Computed values

RhPd3Pt4 (I4/mmm)
functional: PBE
volume: 15.3 Å³/atom

tantalum pentoxide (I-4m2)
functional: r²SCAN
volume: 13.9 Å³/atom
measured: Ta2O5 (Pmmm): volume = 12.73 Å³/atom (diffraction)